Computed values

DFT (PBEsol) predicts that MgZn2O3 (space group I-4m2) has a cell volume per atom of 11.8 A^3/atom.
rev-vdW-DF2 gives SiC (space group R3m) a cell volume per atom of 15.1 A^3/atom. Experimentally, SiC (P3m1) has a volume of 10.34 Å³/atom (diffraction).
DFT (PBE) gives Al2 Ca1 O6 Sr1 (space group P4/mmm, #123) (under uniaxial strain of +1.5% in the [001] direction) a cell volume per atom of 11.0 A^3/atom.
MACE-MPA-0 (machine-learned potential) predicts that Ag3 Al1 Cu3 Sn1 (space group Pm, #6) ((001)-plane biaxial strain: +1.2%) has a cell volume per atom of 16.0 A^3/atom.
DFT (PBEsol) gives Cd3 Mg3 S1 Se5 (space group P3m1, #156) a cell volume per atom of 26.6 A^3/atom.
SevenNet-0 (machine-learned potential) gives SnTeO4 (space group Cmmm) (at 5 GPa) a cell volume per atom of 13.2 A^3/atom.
DFT (PBE) predicts that Cd1 Hg1 S2 (space group P3m1, #156) has a cell volume per atom of 26.5 A^3/atom.
DFT (PBE) predicts that Br1 Cl3 Li4 (space group C2/m, #12) ((010)-plane biaxial strain: +2.4%) has a cell volume per atom of 18.7 A^3/atom.
PET-OMAD-S (machine-learned potential) predicts that diniobium carbide (space group Pnma, #62) has a cell volume per atom of 13.8 A^3/atom.
PBE+D3(BJ) predicts that Al4 S1 Se1 Te2 (space group P3m1, #156) ((0001)-plane biaxial strain: -0.8%) has a cell volume per atom of 26.3 A^3/atom.
r2SCAN meta-GGA predicts that cubic gallium arsenide has a cell volume per atom of 22.8 A^3/atom. Experiment gives it a volume of 22.59 Å³/atom (diffraction).
r2SCAN+D3(BJ) gives alpha-beryllium chloride ((100)-plane biaxial strain: +1%) a cell volume per atom of 22.1 A^3/atom. In experiments on unstrained BeCl2 (Ibam), the volume is 22.58 Å³/atom (diffraction).
DFT (PBE) gives LaAlO3 (space group P3m1) a cell volume per atom of 13.8 A^3/atom. Measurements on LaAlO3 (Pm-3m) find a volume of 11.08 Å³/atom (diffraction).
DFT-LDA predicts that Ge2 Ni1 Ru1 (space group P2_1/m, #11) ((001)-plane biaxial strain: +1.2%) has a cell volume per atom of 13.9 A^3/atom.
DFT (PBE) predicts that Cu2 S4 Ti1 Zn1 (space group I-4, #82) has a cell volume per atom of 19.3 A^3/atom.
DFT (PBEsol) predicts that Cd1 Ge1 Ni4 (space group P-6m2, #187) has a cell volume per atom of 12.3 A^3/atom.
r2SCAN meta-GGA predicts that Au2 Cu1 Sn3 (space group P6_3/mmc, #194) has a cell volume per atom of 21.5 A^3/atom.
DFT (PBE) gives K6 O7 Si2 (space group P2_1/c, #14) a cell volume per atom of 17.8 A^3/atom. Experiment gives it a volume of 17.05 Å³/atom (diffraction).
PET-OMat-S (machine-learned potential) predicts that Ge1 O6 Si2 (space group C2, #5) ((100)-plane biaxial strain: -2.25%) has a cell volume per atom of 13.2 A^3/atom.
PBE+D3(BJ) gives rock-salt cadmium oxide a cell volume per atom of 13.1 A^3/atom. Measurements on it find a volume of 12.95 Å³/atom (diffraction).
PBE+D3 predicts that SnSe2 (space group P42/mnm) has a cell volume per atom of 28.1 A^3/atom. As measured, SnSe2 (P-3m1) has a volume of 25.64 Å³/atom (diffraction).
PET-OMAD-S (machine-learned potential) gives IrAl3 (space group P63/mmc) a cell volume per atom of 15.3 A^3/atom.
DFT (PBEsol) gives cristobalite-type boron arsenate (space group I-4, #82) ((001)-plane biaxial strain: +3%) a cell volume per atom of 12.0 A^3/atom. When unstrained BAsO4 (I-4) is measured, the volume is 11.26 Å³/atom (diffraction).
rev-vdW-DF2 gives GeF2 (space group P212121) (+0.5% biaxial strain in the (100) plane) a cell volume per atom of 15.8 A^3/atom. In the lab, unstrained GeF2 (P212121) shows a volume of 16.73 Å³/atom (diffraction).
revPBE+D3(BJ) predicts that Ca1 Mg1 Se1 Te1 (space group R3m, #160) has a cell volume per atom of 25.2 A^3/atom.
DFT (PBE) predicts that Co5 Cu1 (space group P-6m2, #187) ((0001)-plane biaxial strain: -3%) has a cell volume per atom of 10.6 A^3/atom.
DFT (PBE) gives MgZnPt6O8 (space group Pm-3) a cell volume per atom of 12.1 A^3/atom.
r2SCAN+rVV10 gives Si7 Sn1 (space group P3m1, #156) a cell volume per atom of 21.6 A^3/atom.
DFT (PBE) predicts that Hf1 Li2 O6 W1 (space group C2, #5) (under uniaxial strain of +0.8% in the [001] direction) has a cell volume per atom of 12.7 A^3/atom.
DFT-LDA predicts that In1 Mo3 Se3 (space group P6_3/m, #176) (under uniaxial strain of -3% in the [11-20] direction) has a cell volume per atom of 20.3 A^3/atom.
PET-MAD-S 1.6 (machine-learned potential) predicts that Ca1 Nb1 O3 (space group Pm-3m, #221) (external pressure of 20 GPa) has a cell volume per atom of 11.7 A^3/atom.
DFT (PBEsol) predicts that Fe1 Mn1 Pd6 (space group P4/mmm, #123) has a cell volume per atom of 14.2 A^3/atom.